r2SCAN meta-GGA run on Ga4YInAl4N10 (space group Pm, no. 6) (remark: doubtful: it includes the strain energy of another functional's geometry) finished: excess enthalpy over a mechanical mixture of R3m Ga2InAl2N5 and R3m Ga2YAl2N5 = -16.52 meV atom⁻¹
DFT (PBEsol) run on CrFeSb2(10-10) slab (space group P-3m1, no. 164), 3.4 Å film finished: mean nearest-neighbour distance = 2.572 Å, vertical distance between the film's topmost and bottommost nuclei = 2.211 Å, minimum nearest-neighbour distance = 2.548 Å
DFT-LDA run on CoAg (space group P-6m2, no. 187) finished: electronic density of states near the Fermi level (within about 0.2 eV) = 1.339 states/eV per atom, average Fermi velocity = 2.586 10⁵ m/s, spin polarization near the Fermi level = -76.32 %, Voigt–Reuss–Hill shear modulus = 56.77 GPa, polycrystalline Young's modulus (Hill) = 153.9 GPa, elastic tensor component C11 = 279.1 GPa
DFT (PBEsol) run on SiGe (space group Imm2) finished: average volume per atom = 21 A^3/atom
DFT (PBEsol) run on rutile VO2 (space group P42/mnm, no. 136), neutral O-site vacancy (v_O), 24-atom cell, O-rich (remark: doubtful: it includes the strain energy of another functional's geometry) finished: E_f = 4.2 eV
PET-OMat-S+D3(BJ) (machine-learned potential) run on Zn5S2Te3(11-20) slab (space group R3m, no. 160), 8.2 Å film finished: γ_surf = 0.4 J/m^2
HSE03 run on Pb5S2Se2Te(11-20) slab (space group R-3m, no. 166), 4.3 Å film finished: theoretical smallest direct gap = 1.909 eV
MACE-MPA-0 (machine-learned potential) run on BaSrZnTeO6 (space group F-43m, no. 216) (remark: doubtful: the cell and its end members may not have kept one structure) finished: excess enthalpy over a mechanical mixture of Fm-3m Ba2ZnTeO6 and Fm-3m Sr2ZnTeO6 = 7.192 meV atom⁻¹
r2SCAN meta-GGA run on Ba2S3 (space group I41md, no. 109) finished: a = 6.013 Å, c-axis lattice parameter = 16.11 Å, volumetric mass density = 4.230 g/cm^3, mean nearest-neighbour distance = 2.702 Å, minimum nearest-neighbour distance = 2.099 Å; vs observed: a = 6.112, c = 15.95 Å (single crystal, X-ray diffraction), density = 4.13 g/cm³ (single crystal, X-ray density, X-ray diffraction)
r2SCAN meta-GGA run on D022 NbPd3(100) slab, 5.8 Å film finished: electronic density of states near the Fermi level (within about 0.2 eV) = 0.927 states/eV per atom
r2SCAN meta-GGA run on Sb4Se3Te3, atomically thin sheet (remark: doubtful) finished: conduction band minimum below the vacuum level = 4.3 eV
PBE+D2 run on CdV2O6(010) slab (space group C2/m, no. 12), 3.6 Å film finished: valence band maximum below the vacuum level = 7.3 eV
MACE-MPA-0 (machine-learned potential) run on Mg12CdAgIn2 (space group I4/mmm, no. 139) finished: average volume per atom = 22 A^3/atom
SevenNet-0 (machine-learned potential) run on InGa2AlO6 (space group R3, no. 146), neutral Ga antisite on the Al site (GaAl), 40-atom cell, from the pure elements finished: E_f = 2.9 eV
SevenNet-l3i5 (machine-learned potential) run on Zn4SSeTe2 (space group Cm, no. 8) finished: average volume per atom = 26 A^3/atom
DFT (PBEsol) run on tetragonal AgInS2(110) slab, 6.2 Å film finished: valence band maximum below the vacuum level = 5.8 eV
PET-MAD-S 1.6 (machine-learned potential) run on Sr4H7F (space group P-43m, no. 215) finished: average volume per atom = 16 A^3/atom
MACE-MPA-0 (machine-learned potential) run on HfTiN2(10-10) slab (space group P-3m1, no. 164), 5.3 Å film finished: γ_surf = 1.6 J/m^2
DFT-LDA run on TiO2-II (space group Pbcn), (001) surface, 12.2 Å film finished: γ_surf = 1.5 J/m^2; vs observed: TiO2 (rutile, P42/mnm): mean surface energy = 2.2 J/m² (calorimetry)
DFT-LDA run on GeBiSbTe4 (space group R3m, no. 160) finished: bulk modulus = 43 GPa
DFT (PBEsol) run on SrAlSi (space group P-6m2, no. 187) finished: electronic density of states near the Fermi level (within about 0.4 eV) = 0.398 states/eV per atom
DFT-LDA run on TaWN2(11-20) slab (space group P3m1, no. 156), 7.6 Å film finished: electronic density of states near the Fermi level (within about 0.2 eV) = 0.447 states/eV per atom
r2SCAN meta-GGA run on Mg6SeTe5 (space group Cm, no. 8) (remark: doubtful: it includes the strain energy of another functional's geometry) finished: heat of formation = -1.1 eV/atom
RPBE run on CoF2 (space group P42/mnm, no. 136) finished: largest atomic spin magnetic moment = 2.646 μ_B; vs observed: ordered moment = 2.57 μB (rutile, powder, for Co, neutron diffraction)
MACE-MPA-0 (machine-learned potential) run on K3NaS2O8 (space group P-3m1) finished: heat of formation = -2.0 eV/atom
r2SCAN meta-GGA run on K2TiF6 (space group P-3m1), (10-10) surface, 4.9 Å film finished: conduction band minimum below the vacuum level = 2.2 eV
PBE+D3 run on Sn3S2Se3Te, As substituting for Se (site 2 of 3) in a sheet, 1 in 9 finished: vacuum work function = 5.6 eV
SCAN run on CaLa2S4 (space group I-42d, no. 122), Na substituting for Ca (NaCa), 1 in 4 (remark: doubtful: it includes the strain energy of another functional's geometry) finished: substitutional energy = 3.4 eV
EAM (force field) run on CoCu2 (space group I4/mmm) (remark: without LO-TO splitting) finished: highest phonon wavenumber at q = 0 (without LO–TO splitting) = 250 cm^-1
rev-vdW-DF2 run on Al2SeS (space group P-6m2, no. 187) finished: a = 3.666 Å, c-axis lattice parameter = 16.11 Å
PBE+rVV10L run on Sc4PdPtCd2Zn4 (space group Cm) (remark: doubtful: it includes the strain energy of another functional's geometry) finished: excess enthalpy over a mechanical mixture of Amm2 Sc2PtCdZn2 and Amm2 Sc2PdCdZn2 = 0.256 meV atom⁻¹
PET-OMat-S (machine-learned potential) run on InGaBAl3N6 (space group Cm, no. 8) finished: average volume per atom = 11 A^3/atom